First-principles data

Q: What does revPBE give for ordered Si<sub>0.5</sub>Ge<sub>0.25</sub>Sn<sub>0.25</sub> in P-4m2, No. 115 (remark: without LO-TO splitting)?
A: The highest zone-center phonon is 364 cm-1.

Q: What does MACE-MPA-0 (machine-learned potential) give for Ni<sub>2</sub>AuSb in Fm-3m, No. 225 (remark: without LO-TO splitting)?
A: The highest zone-center phonon is 138 cm-1.

Q: What does PET-MAD-S 1.6 (machine-learned potential) give for BaCdW2O8 in I-4 (remark: without LO-TO splitting)?
A: The highest zone-center phonon is 955 cm-1.

Q: What does DFT-LDA give for TaRe in Cmmm, No. 65 ([010] axis strained uniaxially by +0.5%) (remark: without LO-TO splitting)?
A: The highest zone-center phonon is 211 cm-1.

Q: What does GGA-PBEsol give for hexagonal LaBr<sub>3</sub> in P6<sub>3</sub>/m, No. 176 (+1.2% (0001) biaxial strain) (remark: without LO-TO splitting)?
A: The highest zone-center phonon is 154 cm-1.

Q: What does PET-OMat-S+D3(BJ) (machine-learned potential) give for InSb (remark: without LO-TO splitting)?
A: The highest zone-center phonon is 168 cm-1.
Experimentally, InSb (F-43m) has a highest zone-centre phonon of 179.6 cm⁻¹ (zincblende, 300 K, polarized micro-Raman).

Q: What does PET-MAD-S 1.6 (machine-learned potential) give for HfTaC2 in Pm (remark: without LO-TO splitting)?
A: The highest zone-center phonon is 646 cm-1.

Q: What does GGA-PBEsol give for B2 CoAl (remark: without LO-TO splitting)?
A: The highest zone-center phonon is 341 cm-1.

Task: estimate the DFT-LDA result for Ni<sub>2</sub>NCl in P-4m2, No. 115 (remark: without LO-TO splitting).
Answer: highest zone-center phonon 776 cm-1

Q: What does PET-MAD-S 1.6 (machine-learned potential) give for C<sub>3</sub>GeSi<sub>6</sub> in R3m, No. 160 (remark: without LO-TO splitting)?
A: The highest zone-center phonon is 804 cm-1.

Q: What does MACE-MPA-0 (machine-learned potential) give for Ru3O8 in Cmmm (remark: without LO-TO splitting)?
A: The highest zone-center phonon is 740 cm-1.

Q: What does SevenNet-0 (machine-learned potential) give for MoB<sub>2</sub> in P6<sub>3</sub>/mmc, No. 194 (remark: without LO-TO splitting)?
A: The highest zone-center phonon is 859 cm-1.